Q: What does MACE-MPA-0 (machine-learned potential) give for InSc2GaO6 [R3]?
A: The C44 is 70.76 GPa, the highest Γ-point phonon frequency of the simulation cell is 617.2 cm-1, the mixing energy relative to InGa3O6 and InSc3O6 in the R3 structure is 20.84 meV per atom, the VRH Poisson's ratio is 0.309, the longitudinal sound velocity v_l (polycrystalline) is 7.109 km s⁻¹ and the polycrystalline shear wave velocity is 3.734 km s⁻¹.

Q: What does LDA give for Te on the Se site in a sheet of InGaSSe (1 in 9)?
A: The IP is 5.62 eV.

Q: What does HSE06@PBE give for the (010) surface of Cd3SSe2 [Imm2] (19.1 Å film)?
A: The computed electronic band gap is 1.85 eV.

Task: estimate the PBEsol result for C substituting for N (site 1 of 2) in β-Si3N4 [P63/m] (6.25% C).
Answer: cell length a 7.690 Å, c lattice constant 2.905 Å, average distance from the dopant site to its 3 nearest neighbors 1.815 Å and relative variation of the volume per atom 1.447 %

Task: estimate the GLLB-SC result for cubic gallium(III) nitride(110) surface (8.0 Å film).
Answer: computed min. direct gap 3.285 eV
When bulk GaN (zincblende, F-43m) is measured, the band gap is 3.23 eV (298 K).

Task: estimate the PBEsol result for Si5CGe4 [R3m].
Answer: volume 19.0 Å^3/atom

Q: What does MACE-MPA-0+D3(BJ) (machine-learned potential) give for IrCoSi2 [No. 4] (remark: without LO-TO splitting)?
A: The highest optical phonon frequency at Γ is 439 cm-1.

Q: What does PET-MAD-S 1.6+D3(BJ) (machine-learned potential) give for the (11-20) surface of In2CS [P3m1] (5.7 Å film)?
A: The surface energy γ is 1.07 J m-2.

Q: What does PBEsol give for Fe2B [I4/mcm]?
A: The magnetization M is 1.09 μB per atom.
As measured, Fe2B (I4/mcm) has a saturation moment per atom of 1.27 μB (CuAl2 type).

Q: What does PBE give for the (11-20) surface of ScAlN2 [R-3m] (4.6 Å film)?
A: The surface energy γ is 2.83 J m-2.

Task: estimate the PBE result for InAl3Sb4 [Pmm2].
Answer: volume 31.7 Å^3/atom

Q: What does rev-vdW-DF2 give for ScZr2C3(001) surface [No. 139] (6.9 Å film)?
A: The WF is 4.64 eV.

Task: estimate the PBEsol result for Zn2STe [No. 156].
Answer: arithmetic mean of the Voigt and Reuss shear moduli 26.91 GPa, Young's modulus (Voigt–Reuss–Hill average) 70.19 GPa, C11 96.77 GPa, C12 42.70 GPa, C13 34.82 GPa and C33 120.5 GPa

Q: What does PW91 give for Ge3SSeTe [No. 8]?
A: The volume is 25.0 Å^3/atom.

Q: What does LDA give for HfTiSiGe(010) surface [No. 6] (16.5 Å film) (remark: doubtful: it includes the strain energy of another functional's geometry)?
A: The surface energy γ is 2.04 J m-2.

Task: estimate the PBEsol result for GaAl2N3 [No. 3] (remark: doubtful: it relaxed to a cell whose proportions differ from the given one's by over 8%).
Answer: computed widest DOS gap near the Fermi level E_F 3.196 eV and computed energy of the lowest unoccupied state relative to the highest occupied state 3.196 eV
Experiment gives GaAl2N3 (alloy, P63mc) a band gap of 4.87 eV (film, optical transmittance and reflectance).

Q: What does LDA give for La2Ni2I [No. 187]?
A: The D(E) averaged from about 0.2 eV below to about 0.2 eV above E_F is 0.891 states/eV per atom.

Q: What does r2SCAN+rVV10 give for the neutral Nb vacancy in niobium monoxide [No. 221] (24-atom cell)?
A: The D(E) averaged from about 0.4 eV below to about 0.4 eV above E_F is 0.334 states/eV per atom.

Task: estimate the PBE result for KAgO2 [No. 14].
Answer: volume 15.7 Å^3/atom

Task: estimate the PBE+D4 result for InAl2AsSb2(010) surface [No. 8] (4.4 Å film).
Answer: IP 5.14 eV

Q: What does PBE give for Ge on the Sb site in TlSbPF [No. 160] (1 in 7)?
A: The cell length a is 3.851 Å, the c lattice constant is 22.99 Å, the average distance from the dopant site to its 3 nearest neighbors is 2.471 Å and the relative variation of the volume per atom is -4.740 %.

Task: estimate the PBEsol result for the neutral N vacancy (next to 3 Ti and 3 Zr) in ZrTi2N3 [No. 164] (24-atom cell, from the pure elements).
Answer: formation enthalpy 3.21 eV

Task: estimate the PBE+D3(BJ) result for In4AlP2As3(11-20) surface [No. 160] (4.2 Å film) (remark: doubtful: it includes the strain energy of another functional's geometry).
Answer: surface energy γ 0.62 J m-2

Q: What does r2SCAN give for PbSnSSe(11-20) surface [No. 160] (6.3 Å film)?
A: The IP is 4.29 eV.

Q: What does PBEsol give for zincblende indium(III) antimonide(110) surface (6.9 Å film) (remark: doubtful: the gap is so narrow that the bands may be crossed or inverted)?
A: The computed electronic band gap is 0.13 eV.
Measurements on bulk InSb (sphalerite, F-43m) find a band gap of 0.18 eV (at Γ).

Q: What does PBEsol give for Sc on the Ca site in CaFCl [No. 194] (1 in 8) (remark: doubtful: it includes the strain energy of another functional's geometry)?
A: The substitutional energy is 2.32 eV.

Q: What does r2SCAN give for PdPt3SiGe3 [No. 107]?
A: The volume is 15.6 Å^3/atom.

Task: estimate the PBE result for CdHgSe2(11-20) surface [No. 156] (4.3 Å film).
Answer: IP 5.55 eV

Q: What does PBE give for the (001) surface of delta′-Ti2N [I41/amd] (11.1 Å film)?
A: The D(E) averaged from about 0.2 eV below to about 0.2 eV above E_F is 0.623 states/eV per atom.

Task: estimate the RPBE result for a neutral native O interstitial in ZnHfO3 [No. 161] (40-atom cell).
Answer: computed widest DOS gap near the Fermi level E_F 3.682 eV and computed energy of the lowest unoccupied state relative to the highest occupied state 3.682 eV

Task: estimate the PBE result for InAl3O6 [No. 146].
Answer: B_0 204 GPa

Task: estimate the HSE06 result for Sc2InN3(010) surface [No. 71] (9.2 Å film).
Answer: electron affinity (EA) 2.15 eV